Calculated properties

Zr2VFe3 (R-3m), spins parallel by DFT-PBEsol => unit-cell parameter a 5.052 angstrom, c-axis lattice parameter 11.38 angstrom, calculated density 7.939 g/cm3, mean nearest-neighbour distance 2.519 angstrom
Pd2CoNiSb8 (P-1), +0.75% biaxial strain in the (001) plane by DFT (r2SCAN) => unit-cell parameter a 6.394 angstrom, b lattice parameter 6.452 angstrom, c-axis lattice parameter 6.380 angstrom, calculated density 8.234 g/cm3, mean nearest-neighbour distance 2.574 angstrom, shortest center-to-vertex distance in the Sb coordination polyhedron 2.517 angstrom
AlB2-type TaB2 by DFT (r2SCAN) => unit-cell parameter a 3.094 angstrom, c-axis lattice parameter 3.308 angstrom, calculated density 12.27 g/cm3, mean nearest-neighbour distance 2.002 angstrom; vs lab value: a = 3.088, c = 3.226 Å (hexagonal), density 12.6 g/cm³ (298 K)
ScTaPt4Ga2 (P-6m2), at 6 GPa by DFT (r2SCAN) => unit-cell parameter a 4.209 angstrom, c-axis lattice parameter 8.425 angstrom, calculated density 14.72 g/cm3, mean nearest-neighbour distance 2.595 angstrom, shortest center-to-vertex distance in the Pt coordination polyhedron 2.505 angstrom, distance from platinum to the furthest atom in its first coordination sphere 2.897 angstrom
WAu3 (Pmmn), +1.5% uniaxial strain along [010] by DFT (r2SCAN) => unit-cell parameter a 4.643 angstrom, b lattice parameter 6.096 angstrom, c-axis lattice parameter 4.795 angstrom, calculated density 18.96 g/cm3, mean nearest-neighbour distance 2.764 angstrom, shortest center-to-vertex distance in the W coordination polyhedron 2.780 angstrom
Zn4SeTe2S (Cm), +1.6% uniaxial strain along [001] by hybrid DFT (HSE06) => unit-cell parameter a 15.36 angstrom, b lattice parameter 4.119 angstrom, c-axis lattice parameter 7.259 angstrom, calculated density 5.151 g/cm3, mean nearest-neighbour distance 2.478 angstrom, shortest center-to-vertex distance in the Zn coordination polyhedron 2.376 angstrom
Sr2Cu3O5 (Cmmm) by DFT (r2SCAN) => unit-cell parameter a 3.915 angstrom, b lattice parameter 19.33 angstrom, c-axis lattice parameter 3.473 angstrom, calculated density 5.634 g/cm3, mean nearest-neighbour distance 2.047 angstrom, shortest center-to-vertex distance in the Cu coordination polyhedron 1.887 angstrom; vs lab value: a = 3.929 Å (290 K, powder X-ray diffraction, on the paper's own axes)
SnGeSi8 (Imm2) by hybrid DFT (HSE06) => unit-cell parameter a 3.929 angstrom, b lattice parameter 3.929 angstrom, c-axis lattice parameter 27.92 angstrom, calculated density 3.205 g/cm3, mean nearest-neighbour distance 2.389 angstrom, shortest center-to-vertex distance in the Ge coordination polyhedron 2.406 angstrom